Computed values

Pd$_{5}$Ag in C2/m, biaxially strained by -1% in the (001) plane / r2SCAN+D3(BJ)-ATM / V/N: 15 Å³/atom
Ruddlesden-Popper dibarium stannate, external pressure of 3 GPa / TASK / harmonic mean of the directional hole effective masses: 1.712 m₀ / median optical transition energy: 10.85 eV
Al$_{2}$SnI$_{6}$ in R3 / r²SCAN (remark: doubtful: it includes the strain energy of another functional's geometry) / E$_{form}$: -0.8 eV atom⁻¹
WRu in Pm$\bar{3}$m / LDA / density of electronic states g(E) within roughly 0.2 eV on either side of the Fermi level: 2.031 states/eV per atom / Fermi velocity averaged over the Fermi surface: 3.351 10⁵ m/s / highest spin moment of any atom: 0.000 μB
ThTlAuSe$_{3}$ in Cmcm / MACE-MPA-0 (machine-learned potential) / isotropic shear modulus μ (Hill approximation): 12.13 GPa / Hill-averaged Young's modulus: 31.63 GPa / Poisson's ratio (Voigt–Reuss–Hill average): 0.303 / speed of sound (longitudinal, polycrystalline): 2.271 km/s / polycrystalline shear wave velocity: 1.207 km/s / θ$_{D}$ from the mean sound velocity: 130.8 K
NbAu2 in P6/mmm, -4.5% biaxial strain in the (11-20) plane, other dimensions held / vdW-DF3-opt2 / density of electronic states g(E) within roughly 0.2 eV on either side of the Fermi level: 0.300 states/eV per atom
V5CuOs4 in P4/mmm / vdW-DF / density of electronic states g(E) within roughly 0.2 eV on either side of the Fermi level: 1.286 states/eV per atom
wurtzite indium mononitride in P6$_{3}$mc / PET-OMat-S+D3(BJ) (machine-learned potential) / isotropic shear modulus μ (Hill approximation): 57.97 GPa / Hill-averaged Young's modulus: 151.2 GPa / C$_{11}$: 213.3 GPa / C$_{12}$: 97.23 GPa / C$_{13}$: 83.27 GPa / C$_{33}$: 207.1 GPa [experimental value: C12 = 104 GPa (298 K); InN (P63mc): C11 = 225 GPa (film, grazing-incidence inelastic x-ray scattering), C13 = 108 GPa (film, grazing-incidence inelastic x-ray scattering), C33 = 265 GPa (film, grazing-incidence inelastic x-ray scattering)]
SnZnSe$_{2}$ in P3m1, external pressure of 6 GPa / vdW-DF2 (remark: doubtful: the gap is so narrow that the bands may be crossed or inverted) / computed E$_{g}$: 0.0 eV
SnZn4S3Se2 in Imm2 / HSE06 / V/N: 24 Å³/atom
BiAsS in Pnma / PBEsol / V/N: 23 Å³/atom
PbAl2HfO6 in Amm2 / CAM-B3LYP / strong-absorption edge at α = 10 × 10⁴ cm⁻¹: 7.981 eV / R(589 nm): 9.114 % / refractive index at 589 nm: 1.865 / extinction coefficient at 589 nm: 0.000 / refractive index at 193 nm: 2.085 / extinction coefficient at 193 nm: 0.000
ordered LiBa$_{0.5}$Sr$_{0.25}$Ca$_{0.25}$P in C2/m / r²SCAN / V/N: 23 Å³/atom
AgZrPd$_{2}$ in P6$_{3}$/mmc / EAM (force field) / C$_{44}$: 21.86 GPa / Poisson's ratio (Voigt–Reuss–Hill average): 0.441 / speed of sound (longitudinal, polycrystalline): 4.091 km/s / polycrystalline shear wave velocity: 1.327 km/s / θ$_{D}$ from the mean sound velocity: 170.3 K
W$_{2}$MoS$_{4}$Se$_{2}$ in P$\bar{6}$m2 / LDA / computed E$_{g}$: 1.0 eV
C2N2S4 in P21/c / optB88-vdW / computed minimum direct band gap: 2.719 eV